Simulation summary

cubic IrPd3 (space group Pm-3m, No. 221) was studied in SevenNet-0 (machine-learned potential), where its enthalpy of formation equals 0.1 eV per atom.
Y2Si2S7 (space group C2/m) was studied in r²SCAN, where its average volume per atom equals 24 Å^3/atom.
Within PBEsol, Sn2O3 (space group P21/c) is found to have an average volume per atom of 14 Å^3/atom.
Within PBEsol, trigonal Ba2Rh (space group P-3m1, No. 164) (remark: without LO-TO splitting) is found to have a highest Γ-point phonon frequency of 107 cm⁻¹.
Within r²SCAN, trigonal Co2ZnGe2 (space group P-3m1, No. 164) (on the lattice of Co2SiGe2) is found to have a lowest optical-branch frequency at the BZ center (negative for an imaginary mode) of 147.3 cm⁻¹.
Within PBEsol, tetragonal ZrPd2Zn3 (space group P4mm, No. 99) (on the lattice of TiPd2Zn3) is found to have a lowest optical-branch frequency at the BZ center (negative for an imaginary mode) of 89.76 cm⁻¹.
Within r2SCAN+D3(BJ), Mg2CdZnO4 (space group I-42m) is found to have a CBM effective mass of 0.28 m₀.
monoclinic Cu2CdSiSTe2Se (space group Cm, No. 8) was studied in optB86b-vdW (remark: doubtful: it includes the strain energy of another functional's geometry), where its enthalpy of formation equals -0.3 eV per atom.
Within r²SCAN, TiTaZn4 (space group P4/mmm) is found to have a ρ × λ parallel to the c axis of 29.99 10⁻¹⁶ Ω m².
tetragonal W2Ni6Mg3Zn (space group I4mm, No. 107) was studied in PBEsol, where its average volume per atom equals 13 Å^3/atom.
Experiment gives LaOBr (P4/nmm) at ambient pressure a volume of 21.07 Å³/atom (diffraction). Within PBEsol, LaOBr (space group P4/nmm) (at 1 GPa) is found to have an average volume per atom of 20 Å^3/atom.
monoclinic LaHS2 (space group P2_1/m, No. 11) (-3% uniaxial strain along [100], other dimensions held) was studied in LDA, where its calculated direct gap Eg,dir equals 2.306 eV.
ScRhCu2 (space group P4/mmm) was studied in PBEsol, where its bulk modulus B0 equals 156 GPa.
Within r²SCAN, HfTiMn4 (space group F-43m) (remark: doubtful) is found to have an average volume per atom of 14 Å^3/atom.
Within HSE06, rhombohedral CdZn4O5 (space group R3m, No. 160) is found to have a calculated direct gap Eg,dir of 1.681 eV.
Within MS1, tetragonal CsRb2KH4 (space group P4/mmm, No. 123) is found to have a CBM effective mass of 0.55 m₀.
In the lab, GaP0.5As0.5 (alloy, F-43m) shows a thermal conductivity of 0.14 W/(cm K), or 14 W/(m K) (polycrystal, 273 K, Te-, Se- or Si-doped, n = 2-4e18 cm-3). Within r²SCAN, CuAu-ordered Ga2AsP (1 + 1 superlattice) is found to have a direction-averaged lattice contribution to the thermal conductivity at 300 K of 45.35 W m⁻¹ K⁻¹, a κL perpendicular to c at 300 K of 47.12 W m⁻¹ K⁻¹, a κL,c(300 K) of 41.81 W m⁻¹ K⁻¹ and a lattice thermal conductivity (κxx + κyy + κzz)/3 at 300 K with one isotope per element of 46.68 W m⁻¹ K⁻¹.
Within r2SCAN+D4, MgCdS2 (space group Pmmn) is found to have an average ε∞ of 6.162 and a directionally averaged long-wavelength refractive index of 2.482.
Within PBEsol, orthorhombic Mg2SnGeN4 (space group Pmn2_1, No. 31) is found to have a Debye temperature derived from elastic moduli of 545.3 K.
tetragonal CsRbH2I4 (space group I422, No. 97) was studied in HSE06, where its CBM effective mass equals 0.32 m₀.
Within r²SCAN, GePb4C4Sn (space group I-4) is found to have a maximum phonon frequency at Γ (simulation cell) of 550.1 cm⁻¹.
tetragonal MoRu2Ni (space group P4/mmm, No. 123) was studied in PBEsol, where its average volume per atom equals 13 Å^3/atom.
Within PBEsol, monoclinic CdPb5Se6 (space group C2/m, No. 12) is found to have an average volume per atom of 27 Å^3/atom.
Within PBEsol+D3(BJ), CsLiCdS2 (space group I-4m2) is found to have an enthalpy of formation of -1.3 eV per atom.